First-principles data

Formula  Symmetry  System  Method  Remark  Result  experimental value
BaBe2N2  I4/mcm, No. 140  -  r²SCAN  -  phonon contribution to the Helmholtz free energy (T = 50 K) 90 meV per atom; phonon contribution to the Helmholtz free energy (T = 100 K) 88 meV per atom; phonon contribution to the Helmholtz free energy (T = 200 K) 80 meV per atom; phonon contribution to the Helmholtz free energy (T = 298 K) 65 meV per atom; phonon contribution to the Helmholtz free energy (T = 600 K) -10 meV per atom; phonon contribution to the Helmholtz free energy (T = 1000 K) -161 meV per atom  -
Ba2FeO6U  Fm-3m, No. 225  -  r²SCAN+U and HSE06  -  static dielectric constant κ 25.4  -
Li3MnN3Sr  R-3, No. 148  at 600 K  r²SCAN  -  upper cut-off frequency enclosing 50% of the integrated spectral thermal conductivity κ(ω) 68 1/cm; upper cut-off frequency enclosing 90% of the integrated spectral thermal conductivity κ(ω) 198 1/cm  -
O5SrTi2  C2, No. 5  valence-band holes  HSE06 + SOC  -  Seebeck coefficient at room temperature and a carrier concentration of 1e+18 cm⁻³ 687 μV K⁻¹; Seebeck coefficient at room temperature and a carrier concentration of 1e+19 cm⁻³ 488 μV K⁻¹; Seebeck coefficient at room temperature and a carrier concentration of 1e+20 cm⁻³ 290 μV K⁻¹; Seebeck coefficient at room temperature and a carrier concentration of 1e+21 cm⁻³ 89 μV K⁻¹  -
In8O8Pt  Fm-3m, No. 225  -  r²SCAN  -  wavenumber ν̃ of the most intense IR line 346 1/cm; intensity of the strongest infrared line 12467 km/mol; IR intensity summed over all modes 13385 km/mol; wavenumber of the highest-lying longitudinal polar phonon 570 1/cm  -
BaTeS3  Pna21  -  r²SCAN+rVV10 and r²SCAN  -  average longitudinal optical (LO) phonon energy 26 meV  -
BaSr3Zr4O12  Pm  at 300 K  r²SCAN  -  ω at 50% κ_ph accumulation (100 nm grains) 90 1/cm; ω at 90% κ_ph accumulation (100 nm grains) 331 1/cm  -
BaLaCuO3  Cmcm  electrons  HSE06 + SOC  -  (S²σ/τ)_max at room temperature 9.4 ×10¹⁰ W/(m K² s); (S²σ/τ)_max at T = 600 K 18 ×10¹⁰ W/(m K² s); (S²σ/τ)_max at T = 900 K 26 ×10¹⁰ W/(m K² s)  -
Ba4BiInO8  Cmmm, No. 65  valence-band holes  HSE06 + SOC  -  Seebeck coefficient at 600 K and a carrier concentration of 1e+18 cm⁻³ 705 μV K⁻¹; Seebeck coefficient at 600 K and a carrier concentration of 1e+19 cm⁻³ 507 μV K⁻¹; Seebeck coefficient at 600 K and a carrier concentration of 1e+20 cm⁻³ 310 μV K⁻¹; Seebeck coefficient at 600 K and a carrier concentration of 1e+21 cm⁻³ 126 μV K⁻¹  -
GeSe2  Fdd2  electrons  HSE06 + SOC  -  Seebeck coefficient at 600 K and a carrier concentration of 1e+18 cm⁻³ -654 μV K⁻¹; Seebeck coefficient at 600 K and a carrier concentration of 1e+19 cm⁻³ -456 μV K⁻¹; Seebeck coefficient at 600 K and a carrier concentration of 1e+20 cm⁻³ -257 μV K⁻¹; Seebeck coefficient at 600 K and a carrier concentration of 1e+21 cm⁻³ -73 μV K⁻¹  -
ordered Mg0.5Cd0.5SnAs2  I-4, No. 82  -  r²SCAN+rVV10 and r²SCAN  -  piezoelectric stress coefficient e_33 maximized over crystal orientation 0.06 C m⁻²; longitudinal piezoelectric d constant maximised over direction 1.0 pC/N; largest shear piezoelectric modulus d 2.1 pC/N; absolute hydrostatic piezoelectric constant d_h 0.0 pC/N; highest longitudinal piezoelectric coefficient g 8.0 mV m/N; square of the maximum thickness-mode electromechanical coupling factor 0.0 %  -
schafarzikite (FeO4Sb2)  -  -  r²SCAN+U  has imaginary modes; without LO-TO splitting  ω_max(Γ) 731 1/cm  highest zone-centre phonon 709 cm⁻¹ (polarised Raman)